NaK2Cs3P3H3 (space group R3) / r2SCAN meta-GGA / average volume per atom: 30 Å³ per atom
Zn3Sc4Si (space group R-3m) / GGA-PBEsol / average volume per atom: 18 Å³ per atom
MoWTa (space group I4mm) / r2SCAN+SOC / average volume per atom: 16 Å³ per atom
ordered In3Se0.25S0.75 (space group R-3m) / PET-OMat-S (machine-learned potential) / average volume per atom: 27 Å³ per atom
GaAlHg4Cu10 (space group Cmmm) / HSE06 hybrid DFT / average volume per atom: 15 Å³ per atom
Ba2HgAs2 (space group Cmc21) / HSE06 hybrid DFT / average volume per atom: 33 Å³ per atom
Ga2In2STe3 (space group R3m) / GGA-PBEsol / average volume per atom: 25 Å³ per atom
Al3B2As5 (space group I-4m2) / PET-MAD-S 1.6 (machine-learned potential) / average volume per atom: 19 Å³ per atom
ZrO2 (space group Pca21) / r2SCAN meta-GGA / average volume per atom: 11 Å³ per atom; vs measured: volume = 11.28 Å³/atom (diffraction)
AlInS3 (space group C2/m) / r2SCAN+D3(BJ) / average volume per atom: 23 Å³ per atom
Fe2W3MnB4 (space group Amm2) / GGA-PBEsol / average volume per atom: 10 Å³ per atom
ZnInNO (space group Pmc21) / r2SCAN meta-GGA / average volume per atom: 14 Å³ per atom
Al3CoPtRu (space group P4mm) / GGA-PBEsol / average volume per atom: 13 Å³ per atom
TaNbAu (space group P4/nmm) / PET-MAD-S 1.6 (machine-learned potential) / average volume per atom: 18 Å³ per atom
CuAsTe3 (space group Cmc2_1) / r2SCAN meta-GGA / average volume per atom: 28 Å³ per atom
ZnTe (space group C222) / SevenNet-l3i5 (machine-learned potential) / average volume per atom: 27 Å³ per atom; vs measured: ZnTe (F-43m): volume = 28.08 Å³/atom (diffraction)